[r²SCAN+D3(BJ)] C12H4I4O2S4 (P-1), at 3 GPa: volume = 14.7 Å³/atom; vs expt.: C12H4I4O2S4 (P-1) at ambient pressure: volume 17.76 Å³/atom (300 K, diffraction)
[DFT (PBEsol)] Y2Zr2Rh3 (R-3m), biaxially strained by -0.5% in the (0001) plane: volume = 20.6 Å³/atom
[AM05] MgPd2Ag (Fm-3m): volume = 15.6 Å³/atom
[WC] HfCu2 (I4/mmm): volume = 14.5 Å³/atom
[DFT (PBEsol)] Cd2Zn5S7 (R3m): volume = 20.8 Å³/atom
[DFT (r2SCAN)] BaCaHgP2 (Cmc21): volume = 26.5 Å³/atom
[DFT (PBEsol)] BaHfSb2O8 (C2/m), biaxially strained by +1.5% in the (001) plane: volume = 17.2 Å³/atom
[PET-MAD-S 1.6 (machine-learned potential)] Sc4LiCu2Zn (R-3m): volume = 17.7 Å³/atom
[DFT (PBEsol)] Au12Zn3Cu (Im-3m): volume = 16.3 Å³/atom
[r²SCAN+D3(BJ)] NdOI (P4/nmm) (remark: doubtful: the cell isn't fully relaxed): volume = 25.1 Å³/atom
[DFT (r2SCAN)] TaMn4Mo5 (P4/mmm) (remark: doubtful): volume = 14.8 Å³/atom
[PET-OMat-S (machine-learned potential)] ZrOs2Sn (Fm-3m): volume = 17.3 Å³/atom
[DFT (r2SCAN)] lanthanum chromate(V) (C2/c): volume = 13.4 Å³/atom
[DFT (r2SCAN)] BaLaRu2O6 (P4/mmm): volume = 12.7 Å³/atom
[hybrid DFT (HSE06)] MgSr (Pm-3m): volume = 37.5 Å³/atom
[DFT (r2SCAN)] CrN2 (P63/mmc): volume = 7.9 Å³/atom